DFT results

Task: estimate the PBE result for CrN in I4/mmm (-2.4% biaxial strain in the (001) plane).
Answer: calculated bandgap energy 0.00 eV

Task: estimate the HSE06@PBE result for Ba<sub>6</sub>GeN<sub>2</sub>Te in P-6m2 ((0001) biaxial strain, ε<sub>∥</sub> = +1%, ε<sub>⊥</sub> = 0) (remark: doubtful: the k-points may have missed a band edge, or a crossing of bands).
Answer: calculated bandgap energy 0.74 eV

Task: estimate the PBEsol result for C<sub>2</sub>SiTi in R3m.
Answer: calculated bandgap energy 1.21 eV

Task: estimate the AM05 result for ordered Ga<sub>0.25</sub>Al<sub>0.75</sub>P in Cm (at the lattice parameters of GaAl<sub>3</sub>As<sub>4</sub>).
Answer: calculated bandgap energy 1.63 eV

Q: What does HSEsol give for Ba2ZrPbO6 in Fm-3m?
A: The calculated bandgap energy is 3.89 eV.

Task: estimate the HSE06 result for HgS<sub>2</sub>Sn in P-4m2 (remark: doubtful: the step to a band edge, which was taken from another method's bands, may not hold here).
Answer: calculated bandgap energy 0.59 eV

Task: estimate the PBEsol result for HgLi<sub>4</sub>Na<sub>2</sub>Pb in P4/mmm (-0.8% equibiaxial strain in (001)).
Answer: calculated bandgap energy 0.00 eV

Q: What does r2SCAN give for O<sub>9</sub>Sr<sub>3</sub>Ti<sub>2</sub>Zr in P4/mmm?
A: The calculated bandgap energy is 2.24 eV.

Q: What does HSE06@PBE give for AgI<sub>3</sub>KNa in Pmm2?
A: The calculated bandgap energy is 3.43 eV.

Q: What does mBJ give for beta-N<sub>4</sub>Si<sub>3</sub>?
A: The calculated bandgap energy is 5.72 eV.
Experimentally, N4Si3 (amorphous) has a band gap of 5.0 eV (stoichiometric).

Q: What does PBE give for CGeO<sub>4</sub> in Cc?
A: The calculated bandgap energy is 4.32 eV.

Q: What does PBE give for Li<sub>2</sub>O<sub>6</sub>TeZr in R3 (-0.8% equibiaxial strain in (0001))?
A: The calculated bandgap energy is 2.86 eV.
Measurements on unstrained Li2O6TeZr (R3) find a band gap of 4.06 eV.

Task: estimate the WC result for Li2NbSbO6 in R3 (on the lattice of Li2NbBiO6).
Answer: calculated bandgap energy 2.66 eV

Q: What does GW (G0W0@PBEsol) give for tetragonal GeO<sub>2</sub> (+1% equibiaxial strain in (001))?
A: The calculated bandgap energy is 3.54 eV.
Experimentally, unstrained GeO2 (rutile, P42/mnm) has a band gap of 4.6 eV (single crystal, spectroscopic ellipsometry).

Q: What does revPBE+D3(BJ) give for h-GaTe (remark: doubtful: so small a gap may close between the k-points)?
A: The calculated bandgap energy is 0.10 eV.
In experiments on GaTe (P63/mmc), the smallest direct gap is 1.45 eV (film, optical transmission).

Task: estimate the PBE0@PBE result for WN2 in P63/mmc.
Answer: calculated bandgap energy 2.57 eV